{"formula": "soda niter (NaNO₃)", "case": "+1% uniaxial strain along [11-20]", "xc": "PBE", "volume [Å³ per atom]": 13.2, "observed": "unstrained NaNO3 (R-3c): volume 12.50 Å³/atom (diffraction)"}
{"formula": "HfZrSi₂O₈", "sg": "P2, No. 3", "xc": "r²SCAN", "formation energy [eV per atom]": -3.18}
{"formula": "TaSnSe4", "case": "sheet, +3% uniaxial strain along a shortest lattice vector", "xc": "PBEsol", "transverse strain in the plane [%]": -0.639}
{"formula": "Pd", "xc": "PBE", "volume [Å³ per atom]": 15.3, "observed": "volume 14.71 Å³/atom (diffraction)"}
{"formula": "SnCd2Se2Te", "sg": "P-3m1", "xc": "PBEsol", "volume [Å³ per atom]": 25.2}
{"formula": "Fe₂PtMn₉", "sg": "P4/mmm, No. 123", "xc": "PBEsol", "computed band gap [eV]": 0.00}
{"formula": "WMoTe₄", "case": "sheet, +1% biaxial strain in its plane", "xc": "RPBE", "ionization potential [eV]": 4.72}
{"formula": "CoNiSi₄", "sg": "R3̄m, No. 166", "case": "+2% uniaxial strain along [11-20]", "xc": "GFN1-xTB (tight binding)", "volume [Å³ per atom]": 14.3}
{"formula": "TaHf₅", "sg": "P6̄2m, No. 189", "xc": "rSCAN", "density of states within about 0.2 eV of the Fermi level [states/eV per atom]": 1.019}
{"formula": "CsSnCl₂Br", "sg": "P4/mmm, No. 123", "case": "+3% biaxial strain in the (001) plane, other dimensions held", "xc": "PBEsol", "mean in-plane stress, positive in tension [GPa]": 1.671}
{"formula": "MgTl₂FeF₆", "sg": "Cmmm, No. 65", "xc": "PBE+U", "volume [Å³ per atom]": 14.8}
{"formula": "WZrTe₄", "sg": "P2₁/m, No. 11", "xc": "PBE+D3(BJ)", "formation energy [eV per atom]": -0.43}
{"formula": "wurtzite AlAs", "xc": "PBE+D3(BJ)", "volume [Å³ per atom]": 22.8, "observed": "AlAs (F-43m): volume 22.67 Å³/atom (diffraction)"}
{"formula": "stannite Cu₂MnSnS₄", "case": "-1.5% biaxial strain in the (100) plane", "xc": "WC", "density of states within about 0.2 eV of the Fermi level [states/eV per atom]": 0.111, "spin polarisation near the Fermi level [%]": 15.40, "largest spin moment on one atom [μB]": 4.223, "observed": "unstrained Cu2MnSnS4 (I-42m): ordered moment 4.28 μB (single crystal, for Mn, 2 K, single-crystal neutron diffraction)"}
{"formula": "Ga₃NPAs", "sg": "P3m1, No. 156", "case": "+2.4% biaxial strain in the (11-20) plane", "xc": "r²SCAN", "density of states within about 0.2 eV of the Fermi level [states/eV per atom]": 0.075}
{"formula": "Hf₂ZrTiN₄", "sg": "Cm, No. 8", "case": "+1.6% biaxial strain in the (001) plane", "xc": "PBE", "longest distance from Zr to its first shell of neighbours [Å]": 2.322, "strain normal to the (001) plane [%]": -1.012}
{"formula": "CaMnN2", "sg": "P63/mmc", "case": "spins alternating (10-10) planes", "xc": "PBE", "largest spin moment on one atom [μB]": 2.662, "energy relative to the ferromagnetic start [meV per Mn atom]": -12.71}
{"formula": "cubic CsPbBr₃", "sg": "Pm3̄m, No. 221", "case": "+2.25% shear strain between [001] and [110]", "xc": "PBE+SOC", "remark": "doubtful: the differences between the cells may be largely numerical noise or rounding", "mean electron effective mass [electron masses]": 0.11}
{"formula": "B33 ZrNi", "sg": "Cmcm, No. 63", "case": "-0.8% biaxial strain in the (001) plane", "xc": "r²SCAN", "volume [Å³ per atom]": 16.4, "observed": "unstrained ZrNi (Cmcm): volume 16.65 Å³/atom (diffraction)"}
{"formula": "CsLuS₂", "sg": "R3̄m, No. 166", "xc": "PBE0@PBE", "computed smallest direct gap [eV]": 4.474}
{"formula": "Ru₂CoAg", "sg": "Pmmm, No. 47", "xc": "MACE-MPA-0 (machine-learned potential)", "remark": "without LO-TO splitting", "highest zone-center phonon frequency [cm⁻¹]": 194}
{"formula": "W₂Mo₂S₃Se₅", "sg": "P3m1, No. 156", "case": "-0.8% biaxial strain in the (0001) plane", "xc": "PBE+D3(BJ)", "volume [Å³ per atom]": 18.6}
{"formula": "YNi₂Si₂", "sg": "I4/mmm, No. 139", "case": "+2.25% biaxial strain in the (001) plane", "xc": "PBE", "computed band gap [eV]": 0.00}
{"formula": "Ti₂ZrMoSi₄", "sg": "Pm, No. 6", "case": "-1% uniaxial strain along [001]", "xc": "PBE", "lattice constant a [Å]": 5.067, "lattice constant b [Å]": 3.722, "lattice constant c [Å]": 6.509, "density [g/cm³]": 5.348, "mean distance to the nearest neighbour [Å]": 2.507, "shortest distance from Zr to its first shell of neighbours [Å]": 2.618}